First-principles data

r²SCAN predicts that rhombohedral Ir₆Ge (space group R3̄, No. 148) has an average volume per atom of 14.3 Å³ per atom.
r²SCAN gives tetragonal SrW₅Si₃ (space group P4mm, No. 99) an average volume per atom of 17.5 Å³ per atom.
r2SCAN+rVV10 predicts that LaYNiS5 (space group P21/m) has an average volume per atom of 20.4 Å³ per atom.
r²SCAN gives InTaO (space group P4/nmm) an average volume per atom of 15.5 Å³ per atom.
r²SCAN predicts that rhombohedral Hg₃IrO₆ (space group R3̄c, No. 167) has an average volume per atom of 15.6 Å³ per atom.
r2SCAN+U predicts that rhombohedral BiFeO3 (space group R3c) has an average volume per atom of 12.5 Å³ per atom. As measured, it has a volume of 12.48 Å³/atom (diffraction).
r²SCAN predicts that tetragonal NdCo₂Ge₂ (space group I4/mmm, No. 139) has an average volume per atom of 16.6 Å³ per atom.
r2SCAN+rVV10 predicts that monoclinic BiMnRhSe₄ (space group C2/m, No. 12) has an average volume per atom of 21.5 Å³ per atom.
r²SCAN gives rhombohedral Fe₃Co₂Al₃ (space group R3m, No. 160) an average volume per atom of 11.6 Å³ per atom.
r2SCAN+rVV10 predicts that trigonal Sb₂B₉N₉ (space group P321, No. 150) has an average volume per atom of 12.3 Å³ per atom.
r2SCAN+rVV10 gives monoclinic ZnZrTe₃ (space group C2/m, No. 12) an average volume per atom of 30.6 Å³ per atom.
r2SCAN+rVV10 predicts that monoclinic Mg₃O₂S (space group C2/m, No. 12) has an average volume per atom of 13.3 Å³ per atom.
r2SCAN+rVV10 gives tetragonal ZrSn₂Se₆ (space group I4/mmm, No. 139) an average volume per atom of 25.0 Å³ per atom.
r2SCAN+U+rVV10 predicts that triclinic Bi₂CoSnO₆ (space group P1̄, No. 2) has an average volume per atom of 14.7 Å³ per atom.
r2SCAN+rVV10 predicts that wurtzite magnesium sulfide has an average volume per atom of 22.5 Å³ per atom. Experimentally, MgS (Fm-3m) has a volume of 17.61 Å³/atom (diffraction).
r²SCAN predicts that triclinic Ba₂TaO₅ (space group P1̄, No. 2) has an average volume per atom of 16.2 Å³ per atom.